{"compound": "CsKVCl₆", "space_group": "#8", "method": "r2SCAN+U+rVV10", "average Bader charge of Cs [e]": 0.87, "average Bader charge of K [e]": 0.90, "average Bader charge of V [e]": 1.95, "average Bader charge of Cl [e]": -0.62}
{"compound": "Sn₄TeSe₃", "space_group": "#6", "method": "r2SCAN+rVV10", "m*_h,b [mₑ]": 0.21, "effective mass of holes at 3° to the bc-plane normal [mₑ]": 0.78, "effective mass of holes at 3° to the c-axis [mₑ]": 6.6}
{"compound": "Ba₅Fe₄S₁₁", "space_group": "#31", "method": "r2SCAN+rVV10", "effective mass of electrons along the crystallographic c axis [mₑ]": 3.7}
{"compound": "La₃IrBr₃", "space_group": "#214", "method": "r2SCAN+rVV10", "single-crystal elastic constant C11 [GPa]": 38.5, "single-crystal elastic constant C12 [GPa]": 29.7, "single-crystal elastic constant C44 [GPa]": 12.3}
{"compound": "BaGa₂GeO₆", "space_group": "#15", "method": "r2SCAN", "electron density-of-states effective mass [mₑ]": 0.38, "N_c at 300 K [cm^-3]": 5.9e+18, "ΔE to next CB [eV]": 1.93, "hole mass [mₑ]": 4.1, "hole density-of-states effective mass [mₑ]": 5.2, "effective density of states in the valence band at 300 K [cm^-3]": 3e+20}
{"compound": "LaMg11In", "space_group": "C2/m", "method": "r2SCAN", "interstitial electron count per f.u.": 4.42}
{"compound": "Rb₄Zr₆BCl₁₈", "space_group": "#12", "method": "HSE06", "max abs(m) in Zr atomic spheres [μB]": 0.10}
{"compound": "Ba2CdUS5", "space_group": "Cmc21", "method": "r2SCAN+rVV10", "m_h* (∥ a) [mₑ]": 0.76, "c-axis hole effective mass [mₑ]": 6.1}
{"compound": "Zn₂(O₂)F₄", "space_group": "#12", "method": "r2SCAN+rVV10", "net magnetization [μ_B/atom]": 0.00}
{"compound": "C₁₁H₉Cl₂NO₂", "space_group": "#2", "method": "r2SCAN+rVV10", "electron density-of-states effective mass [mₑ]": 4.0, "N_c at 300 K [cm^-3]": 2e+20, "ΔE to next CB [eV]": 0.08, "hole mass [mₑ]": 7.5, "hole density-of-states effective mass [mₑ]": 5.7, "effective density of states in the valence band at 300 K [cm^-3]": 3.4e+20}
{"compound": "Ra2CrTaO6", "space_group": "Fm-3m", "method": "r2SCAN+U", "Ta-site V_zz [×10²¹ V/m²]": -0.046, "quadrupole asymmetry parameter for tantalum": 0.00, "magnitude of C_Q(Ta) [MHz]": 3.51, "highest-frequency Ta NQR line [MHz]": 0.751, "O-site V_zz [×10²¹ V/m²]": 5.25, "quadrupole asymmetry parameter for oxygen": 0.01}
{"compound": "Cs₃Na₂InI₆", "space_group": "#12", "method": "r2SCAN+rVV10", "average Bader charge of Cs [e]": 0.80, "average Bader charge of Na [e]": 0.88, "average Bader charge of In [e]": 0.63, "average Bader charge of I [e]": -0.80}
{"compound": "vanadium sesquioxide", "space_group": "#45", "method": "r2SCAN+U", "bulk modulus [GPa]": 213, "observed": "V2O3 (R-3c): bulk modulus = 175 GPa (powder, X-ray diffraction under hydrostatic compression)"}
{"compound": "BaCaLa2In4", "space_group": "R-3m", "method": "r2SCAN", "shear modulus [GPa]": 18.1, "Young's modulus of elasticity [GPa]": 46.9, "Poisson's ratio σ": 0.30, "ρ [g/cc]": 5.87, "bulk modulus of elasticity [GPa]": 38.4, "universal anisotropy": 2.7}
{"compound": "YbCo₆Ge₆", "space_group": "#191", "method": "r2SCAN", "R(450 nm) [%]": 45, "R(550 nm) [%]": 46, "R(633 nm) [%]": 49, "R(650 nm) [%]": 50}
{"compound": "V₂RhPd", "space_group": "#123", "method": "r2SCAN", "remark": "With all its spins parallel, the crystal lies 21 meV per spin above this order in r2SCAN, which is far less than in the model. So its spins don't follow the model, and none of these values can be relied on", "θ_CW [K]": -336}
{"compound": "ZrPtAl5", "space_group": "P4/mmm", "method": "r2SCAN", "mean atomic volume [Å³ per atom]": 17.2}
{"compound": "NiCr₂S₄", "space_group": "#227", "method": "r2SCAN", "average Bader charge of Ni [e]": 0.72, "average Bader charge of Cr [e]": 1.39, "average Bader charge of S [e]": -0.88}
{"compound": "barium bromophosphate", "space_group": "#176", "method": "r2SCAN", "P-site V_zz [×10²¹ V/m²]": 0.78, "quadrupole asymmetry parameter for phosphorus": 0.28, "Br-site V_zz [×10²¹ V/m²]": 4.54, "quadrupole asymmetry parameter for bromine": 0.00, "magnitude of C_Q(Br) [MHz]": 33.9, "highest-frequency Br NQR line [MHz]": 16.9}
{"compound": "Ag₂Sn₃Se₆", "space_group": "#12", "method": "r2SCAN", "silver 4d occupation number per atom": 9.8, "occupied Ag 4d band centre relative to E_F [eV]": -4.15, "tin 5s occupation number per atom": 1.5, "occupied Sn 5s band centre relative to E_F [eV]": -7.02, "tin 5p occupation number per atom": 1.9, "selenium 4p occupation number per atom": 4.5}
{"compound": "C₁₂H₂₂Cl₂CoN₂O₁₂", "space_group": "#2", "method": "r2SCAN+U+rVV10", "average Bader charge of N [e]": -1.32, "average Bader charge of H [e]": 0.49, "average Bader charge of Co [e]": 1.49, "average Bader charge of C [e]": 0.50, "average Bader charge of O [e]": -1.27, "average Bader charge of Cl [e]": -0.21}
{"compound": "FrCr(CO3)2", "space_group": "R-3", "method": "r2SCAN+U", "net magnetization [μ_B/atom]": 0.30}
{"compound": "CsAcMnSe₃", "space_group": "#63", "method": "r2SCAN+rVV10", "enthalpy of formation [eV/atom]": -1.70}
{"compound": "LiBaTmTe₃", "space_group": "#63", "method": "r2SCAN+rVV10", "mean atomic volume [Å³ per atom]": 31.3}
{"compound": "Ba₆La₂Al₄O₁₅", "space_group": "#13", "method": "r2SCAN", "c-axis hole effective mass [mₑ]": 4.5, "m_h* (∥ a) [mₑ]": 12, "m*_h,b [mₑ]": 32}
{"compound": "SrCeS₂F", "space_group": "#129", "method": "r2SCAN", "computed bandgap energy [eV]": 0.00}
{"compound": "cubic NaMn₇O₁₂", "method": "r2SCAN+U", "logarithmic volume derivative of the magnetic moment": 0.40, "bulk modulus of elasticity [GPa]": 201}
{"compound": "Zr₂CoGa₈", "space_group": "#123", "method": "r2SCAN", "shear modulus [GPa]": 52.4, "Young's modulus of elasticity [GPa]": 136, "Poisson's ratio σ": 0.30, "ρ [g/cc]": 7.41, "bulk modulus of elasticity [GPa]": 112, "universal anisotropy": 0.07}
{"compound": "Tb(CH₃ON)₂(HCO₂)₃", "space_group": "#5", "method": "r2SCAN", "nitrogen 2p occupation number per atom": 4.1, "normalized first moment of the occupied N 2p projected density of states about the VBM [eV]": -5.15, "hydrogen 1s occupation number per atom": 0.7, "normalized first moment of the occupied H 1s projected density of states about the VBM [eV]": -5.95, "terbium 5d occupation number per atom": 1.2, "normalized first moment of the occupied Tb 5d projected density of states about the VBM [eV]": -3.87}
{"compound": "Pt₂CuAg", "space_group": "#166", "method": "r2SCAN", "interband ε_2 at 0.5 eV": 42, "interband ε_2 at 0.75 eV": 44, "interband ε_2 at 1 eV": 36, "interband ε_2 at 1.25 eV": 26, "interband ε_2 at 1.5 eV": 20, "interband ε_2 at 2 eV": 15}
{"compound": "PrFeSi₂", "space_group": "#63", "method": "r2SCAN", "Fe-site V_zz [×10²¹ V/m²]": -1.24, "quadrupole asymmetry parameter for iron": 0.26}
{"compound": "NiPtCu", "space_group": "#107", "method": "r2SCAN", "interband ε_2 at 3 eV": 11, "interband ε_2 at 5 eV": 5.2}